First-principles data

Q: What does MACE-MPA-0 (machine-learned potential) give for Zr₂WMoAl₁₂ (space group Pmmm, orthorhombic)?
A: The shear modulus (Hill average) is 85.76 GPa, the Young's modulus (Hill average) is 212.4 GPa, the highest zone-centre vibration of the computed cell is 386.4 cm⁻¹, the Poisson's ratio (Hill average) is 0.239, the longitudinal speed of sound in a polycrystal is 6.966 km/s and the transverse speed of sound in a polycrystal is 4.081 km/s.

Task: estimate the PET-OMat-S (machine-learned potential) result for Ta₂NbC₂Si (space group I4mm, tetragonal).
Answer: lowest optical phonon at the zone centre (negative if imaginary) 82.17 cm⁻¹

Q: What does PBEsol give for the (112̄0) surface of AuCuSn₂ (space group P6̄m2, hexagonal) (8.6 Å thick layer)?
A: The density of states within about 0.2 eV of the Fermi level is 0.377 states/eV per atom.

Q: What does TPSS give for I substituting for Se (site 2 of 5) in Hf₃ZrSe₅Te₃ (space group Pm, monoclinic) (1 in every 10 substituted) (remark: doubtful)?
A: The net spin moment of the cell is 0.417 μB and the largest spin moment on one atom is 0.062 μB.

Q: What does HSE03 give for a (010)-oriented film of ZrSi (approx. thickness 8 Å, Sn instead of the outermost Si)?
A: The calculated band gap is 0.00 eV.

Q: What does r2SCAN give for the (311) surface of SrB₆ (space group Pm3̄m, cubic) (5.0 Å thick layer)?
A: The surface energy is 2.35 J/m².

Q: What does HSE06@PBE give for the (112̄0) surface of rhombohedral GeTe (8.3 Å thick layer)?
A: The electron affinity is 3.80 eV.
Experiment gives GeTe (R3m) an electron affinity of 4.2 eV (2e+20 carriers per cm³, from Al-Al2O3-GeTe junction, tunnelling).

Q: What does LDA give for S substituting for N in AgNO₂ (space group Imm2, orthorhombic) (1 in every 8 substituted)?
A: The net spin moment of the cell is 1 μB and the largest spin moment on one atom is 0.427 μB.

Q: What does LDA give for a sheet of WMo2S3Se3 (remark: doubtful)?
A: The ionization energy is 5.88 eV.

Task: estimate the PET-OMat-S (machine-learned potential) result for Mg₂SnSiN₄ (space group I4̄, tetragonal).
Answer: shear modulus (Hill average) 75.22 GPa, Young's modulus (Hill average) 191.5 GPa, elastic constant C11 215.7 GPa, elastic constant C12 89.50 GPa, elastic constant C13 119.3 GPa and elastic constant C33 178.8 GPa

Task: estimate the r2SCAN result for As substituting for Ge in A15 V3Ge (space group Pm-3n) (12.5% As) (remark: doubtful).
Answer: density of states within about 0.4 eV of the Fermi level 0.992 states/eV per atom

Task: estimate the r2SCAN result for the (110) surface of ZrSiO4 (space group I41/amd) (9.4 Å film).
Answer: mean distance to the nearest neighbour 1.715 Å, distance between the film's outermost nuclei 8.890 Å and shortest distance between two atoms 1.619 Å

Task: estimate the PBE0@PBE result for a sheet of WMoO6 (space group Pm) (2 layers) (remark: doubtful).
Answer: ionization energy 10.35 eV

Q: What does PBEsol give for a neutral Ga vacancy (site 5 of 6) in Ga2PAs (space group P3m1) (36-atom cell)?
A: The mean outward shift of the defect site's first shell of neighbours is -0.172 Å and the largest shift of a host atom is 0.243 Å.

Task: estimate the PBEsol result for the neutral Mg self-interstitial in MgZn₃O₄ (space group Amm2, orthorhombic) (32-site supercell, all Δμ = 0 relative to the elemental phases).
Answer: formation energy 0.10 eV

Q: What does PBEsol give for the (0001) surface of karelianite (V₂O₃) (7.1 Å thick layer) (remark: doubtful)?
A: The density of states within about 0.2 eV of the Fermi level is 0.571 states/eV per atom, the spin polarisation near the Fermi level is 5.88 % and the largest spin moment on one atom is 1.239 μB.

Q: What does HSE06@PBE give for a sheet of Hg3AsSe3SI (space group P63mc) (3 layers) (remark: doubtful)?
A: The ionization energy is 5.30 eV.

Q: What does HSE06@PBE give for a neutral O vacancy in HfGeO4 (space group I41/a) (24-atom cell)?
A: The calculated widest gap near the Fermi level is 4.059 eV and the calculated gap between filled and empty levels is 4.059 eV.

Task: estimate the PBE+D3 result for SnSSe (space group Pm, monoclinic).
Answer: hole mass (harmonic mean over directions) 0.542 m_e

Q: What does PBE give for the (0001) surface of W₃Mo (space group R3̄m, rhombohedral) (3.7 Å thick layer)?
A: The density of states within about 0.2 eV of the Fermi level is 1.048 states/eV per atom.

Q: What does AM05 give for marcasite FeTe₂ (space group Pnnm, orthorhombic) (remark: doubtful: the gap is so narrow that the bands may be crossed or inverted)?
A: The calculated band gap is 0.07 eV.
In experiments on it, the band gap is 0.35 eV (electrical transport).

Q: What does PBE give for BaSrSnTiO₆ (space group F4̄3m, cubic)?
A: The highest zone-centre vibration of the computed cell is 749.6 cm⁻¹.

Q: What does PBE give for Ti₂TaNbO₈ (space group Pm, monoclinic)?
A: The calculated band gap is 0.00 eV.

Task: estimate the r2SCANh result for P substituting for S (next to 3 Cd and 1 Mn) in Cd₂MnS₃ (space group P3m1, trigonal) (1 in every 12 substituted) (remark: not the ground state).
Answer: calculated widest gap near the Fermi level 1.320 eV, calculated gap between filled and empty levels 0.000 eV, net spin moment of the cell 19 μB and largest spin moment on one atom 4.466 μB

Task: estimate the PBE result for HfZrSi₂S₂ (space group Imma, orthorhombic).
Answer: highest zone-centre vibration of the computed cell 405.0 cm⁻¹ and energy of mixing from ZrSiS and HfSiS in the P4/nmm structure -0.185 meV/atom

Task: estimate the PBEsol result for Hf₂SnSiO₈ (space group P1̄, triclinic).
Answer: formation energy -2.80 eV per atom

Q: What does PBE+rVV10L give for Cd₄Mg₃ZnTe₈ (space group I4̄m2, tetragonal)?
A: The hole mass (harmonic mean over directions) is 0.245 m_e.

Task: estimate the PBE result for a neutral missing Al atom (6-fold site) in θ-Al₂O₃ (30-atom supercell, O-rich conditions) (remark: doubtful: it includes the strain energy of another functional's geometry).
Answer: formation energy 4.92 eV

Q: What does PBEsol give for HfZr₂W₃N₆ (space group P3, trigonal)?
A: The density of states within about 0.4 eV of the Fermi level is 0.149 states/eV per atom and the energy of mixing from ZrWN2 and HfWN2 in the P3 structure is 5.406 meV/atom.

Task: estimate the LDA result for the (11-20) surface of BeGePAs (space group R3m) (3.8 Å film).
Answer: ionization energy 5.64 eV

Task: estimate the PBE result for a (110) film of Cs2PtBr6 (about 8 Å thick (on the ordered crystal's own axes)).
Answer: ionization energy 6.36 eV

Task: estimate the SevenNet-l3i5 (machine-learned potential) result for B substituting for Si (site 2 of 2) in coesite (SiO₂) (1 in every 8 substituted).
Answer: substitution energy 4.05 eV